Calculated properties

Formula & Space group & Method & Remark & Result & measured \\
\hline
modified-fluorite RuO$_{2}$ & - & PBEsol & - & Hill-averaged Poisson ratio 0.280; polycrystalline longitudinal sound velocity 8.198 km/s; transverse acoustic velocity v$_{T}$ in polycrystalline form 4.533 km/s; θ$_{D}$ from elastic constants 714.5 K & RuO2 (P42/mnm): Debye temperature 587 K (single crystal, calorimetric, T^3 term of specific heat) \\
ScLaSi2 & Amm2 & PBEsol & - & Hill-averaged Poisson ratio 0.268; polycrystalline longitudinal sound velocity 5.559 km/s; transverse acoustic velocity v$_{T}$ in polycrystalline form 3.129 km/s; θ$_{D}$ from elastic constants 372.0 K & - \\
SrCaAuBi & F$\bar{4}$3m, no. 216 & LDA & - & Hill-averaged Poisson ratio 0.302; polycrystalline longitudinal sound velocity 3.100 km/s; transverse acoustic velocity v$_{T}$ in polycrystalline form 1.651 km/s; θ$_{D}$ from elastic constants 183.0 K & - \\
HfCu$_{3}$S$_{4}$ & P$\bar{4}$3m, no. 215 & vdW-DF2 & - & Hill-averaged Poisson ratio 0.270; polycrystalline longitudinal sound velocity 3.250 km/s; transverse acoustic velocity v$_{T}$ in polycrystalline form 1.825 km/s; θ$_{D}$ from elastic constants 208.6 K & - \\
CsCl-type CsI & Pm-3m & PBEsol & - & Hill-averaged Poisson ratio 0.244; polycrystalline longitudinal sound velocity 2.227 km/s; transverse acoustic velocity v$_{T}$ in polycrystalline form 1.296 km/s; θ$_{D}$ from elastic constants 119.8 K & Poisson's ratio 0.26 (CsCl type), longitudinal speed of sound 2.225 km/s (CsCl type, 286 K, Hill average of single-crystal elastic constants, ultrasonic pulse), transverse speed of sound 1.267 km/s (CsCl structure, polycrystal, derived from elastic constants and density, VRH average), Debye temperature 100 K \\
Tl$_{2}$Te$_{5}$ & I4/m, no. 87 & PBEsol & doubtful: two programs disagree under PBEsol & Hill-averaged Poisson ratio 0.328 & - \\
Ag2InSn & Amm2 & r2SCAN & - & Hill-averaged Poisson ratio 0.390; polycrystalline longitudinal sound velocity 3.158 km/s; transverse acoustic velocity v$_{T}$ in polycrystalline form 1.342 km/s; θ$_{D}$ from elastic constants 162.1 K & - \\
B2 MgSc & Pm-3m & PBEsol & - & Hill-averaged Poisson ratio 0.257 & - \\
fluorite-type PtAl$_{2}$ & Fm$\bar{3}$m, no. 225 & PET-OMAD-S (machine-learned potential) & - & Hill-averaged Poisson ratio 0.347; polycrystalline longitudinal sound velocity 4.896 km/s; transverse acoustic velocity v$_{T}$ in polycrystalline form 2.370 km/s; θ$_{D}$ from elastic constants 307.9 K & - \\
Ti$_{6}$PdAg & Pm$\bar{3}$, no. 200 & r2SCAN & - & Hill-averaged Poisson ratio 0.347; polycrystalline longitudinal sound velocity 5.605 km/s; transverse acoustic velocity v$_{T}$ in polycrystalline form 2.711 km/s; θ$_{D}$ from elastic constants 356.9 K & - \\
BaFe$_{2}$SbAs & I4mm, no. 107 & HSE06 & - & Hill-averaged Poisson ratio 0.251; polycrystalline longitudinal sound velocity 4.171 km/s; transverse acoustic velocity v$_{T}$ in polycrystalline form 2.406 km/s; θ$_{D}$ from elastic constants 288.8 K & - \\
CdHe$_{2}$HfF$_{6}$ & Fm$\bar{3}$m, no. 225 & HSE06 & - & Hill-averaged Poisson ratio 0.348 & - \\
La$_{2}$YHf & Pmmm, no. 47 & PBEsol & - & Hill-averaged Poisson ratio 0.253; polycrystalline longitudinal sound velocity 3.183 km/s; transverse acoustic velocity v$_{T}$ in polycrystalline form 1.830 km/s; θ$_{D}$ from elastic constants 196.2 K & - \\
Co$_{2}$PdPt$_{5}$ & I4/mmm, no. 139 & PBEsol & - & Hill-averaged Poisson ratio 0.323; polycrystalline longitudinal sound velocity 4.706 km/s; transverse acoustic velocity v$_{T}$ in polycrystalline form 2.406 km/s; θ$_{D}$ from elastic constants 333.1 K & - \\
MgO & - & PBEsol & - & Hill-averaged Poisson ratio 0.187; polycrystalline longitudinal sound velocity 9.608 km/s; transverse acoustic velocity v$_{T}$ in polycrystalline form 5.963 km/s; θ$_{D}$ from elastic constants 929.8 K & Poisson's ratio 0.18 (rock salt, 293 K), longitudinal speed of sound 9.692 km/s (periclase, 298 K, isotropic average from single crystal, ultrasonic interferometry), transverse speed of sound 6.041 km/s, Debye temperature 945 K (300 K, from elastic constants) \\
AgCuAl$_{2}$ & Pmm2, no. 25 & PBEsol & - & Hill-averaged Poisson ratio 0.328; polycrystalline longitudinal sound velocity 5.245 km/s; transverse acoustic velocity v$_{T}$ in polycrystalline form 2.655 km/s; θ$_{D}$ from elastic constants 362.4 K & - \\
YGaF$_{6}$ & Fm$\bar{3}$m, no. 225 & PBEsol & - & Hill-averaged Poisson ratio 0.318; polycrystalline longitudinal sound velocity 6.577 km/s; transverse acoustic velocity v$_{T}$ in polycrystalline form 3.399 km/s; θ$_{D}$ from elastic constants 443.7 K & - \\
Zr3AuN & Pm-3m & PBEsol & - & Hill-averaged Poisson ratio 0.308; polycrystalline longitudinal sound velocity 5.417 km/s; transverse acoustic velocity v$_{T}$ in polycrystalline form 2.854 km/s; θ$_{D}$ from elastic constants 368.3 K & - \\
ScPtP & F-43m & WC & - & Hill-averaged Poisson ratio 0.348; polycrystalline longitudinal sound velocity 4.899 km/s; transverse acoustic velocity v$_{T}$ in polycrystalline form 2.367 km/s; θ$_{D}$ from elastic constants 303.4 K & - \\
ordered Ta$_{0.25}$Nb$_{0.75}$C & Pm$\bar{3}$m, no. 221 & LDA & - & Hill-averaged Poisson ratio 0.238; polycrystalline longitudinal sound velocity 8.034 km/s; transverse acoustic velocity v$_{T}$ in polycrystalline form 4.710 km/s; θ$_{D}$ from elastic constants 702.9 K & - \\
Sr$_{2}$RuAlO$_{6}$ & Fm$\bar{3}$m, no. 225 & HSE12s & not the ground state & Hill-averaged Poisson ratio 0.245; polycrystalline longitudinal sound velocity 7.773 km/s; transverse acoustic velocity v$_{T}$ in polycrystalline form 4.516 km/s; θ$_{D}$ from elastic constants 667.8 K & - \\
zinc-blende CdSe & F$\bar{4}$3m, no. 216 & PET-OMAD-S (machine-learned potential) & - & Hill-averaged Poisson ratio 0.369; polycrystalline longitudinal sound velocity 3.538 km/s; transverse acoustic velocity v$_{T}$ in polycrystalline form 1.611 km/s; θ$_{D}$ from elastic constants 177.8 K & CdSe (P63mc): Poisson's ratio 0.37, longitudinal speed of sound 3.68 km/s (polycrystal, 295 K, ultrasonic pulse-echo), transverse speed of sound 1.54 km/s (300 K), Debye temperature 181 K \\
Ba2ZrTaO6 & Fm-3m & PBEsol & - & Hill-averaged Poisson ratio 0.280; polycrystalline longitudinal sound velocity 6.295 km/s; transverse acoustic velocity v$_{T}$ in polycrystalline form 3.482 km/s; θ$_{D}$ from elastic constants 478.5 K & - \\
cubic MgZrF$_{6}$ & - & PBEsol & - & Hill-averaged Poisson ratio 0.293; polycrystalline longitudinal sound velocity 6.502 km/s; transverse acoustic velocity v$_{T}$ in polycrystalline form 3.515 km/s; θ$_{D}$ from elastic constants 464.3 K & - \\
SrCaAuAl & Amm2, no. 38 & PBEsol & - & Hill-averaged Poisson ratio 0.333; polycrystalline longitudinal sound velocity 3.161 km/s; transverse acoustic velocity v$_{T}$ in polycrystalline form 1.581 km/s; θ$_{D}$ from elastic constants 173.4 K & - \\
Ta3Pd & Cmmm & PBEsol & - & Hill-averaged Poisson ratio 0.359; polycrystalline longitudinal sound velocity 4.338 km/s; transverse acoustic velocity v$_{T}$ in polycrystalline form 2.034 km/s; θ$_{D}$ from elastic constants 266.3 K & - \\
Sc$_{3}$SnO & Pm$\bar{3}$m, no. 221 & r2SCAN & - & Hill-averaged Poisson ratio 0.365; polycrystalline longitudinal sound velocity 5.430 km/s; transverse acoustic velocity v$_{T}$ in polycrystalline form 2.506 km/s; θ$_{D}$ from elastic constants 323.5 K & - \\
K2YO6I & Fm-3m & LDA & - & Hill-averaged Poisson ratio 0.245; polycrystalline longitudinal sound velocity 7.127 km/s; transverse acoustic velocity v$_{T}$ in polycrystalline form 4.142 km/s; θ$_{D}$ from elastic constants 569.8 K & - \\
Gd3RbTl2S6 & C2/m & PBEsol & - & Hill-averaged Poisson ratio 0.258; polycrystalline longitudinal sound velocity 3.705 km/s; transverse acoustic velocity v$_{T}$ in polycrystalline form 2.116 km/s; θ$_{D}$ from elastic constants 236.3 K & - \\
Y$_{2}$RuP & Amm2, no. 38 & PBEsol & - & Hill-averaged Poisson ratio 0.306; polycrystalline longitudinal sound velocity 5.102 km/s; transverse acoustic velocity v$_{T}$ in polycrystalline form 2.697 km/s; θ$_{D}$ from elastic constants 329.5 K & - \\
sulvanite-type Cu$_{3}$VTe$_{4}$ & - & r2SCAN & - & Hill-averaged Poisson ratio 0.241; polycrystalline longitudinal sound velocity 3.172 km/s; transverse acoustic velocity v$_{T}$ in polycrystalline form 1.853 km/s; θ$_{D}$ from elastic constants 207.2 K & - \\
SrGeF$_{6}$ & Fm$\bar{3}$m, no. 225 & PBEsol & - & Hill-averaged Poisson ratio 0.334 & - \\